Computed values

formula; space group; experiment; theory; result
CoRhZrTe6; Cm; -; r²SCAN+rVV10; E_f -0.48 eV atom⁻¹
bismuth ferrite; P6_3cm; BiFeO3 (R3c): volume = 12.36 Å³/atom (296 K, diffraction); r²SCAN+rVV10; volume per atom 13.2 Å³/atom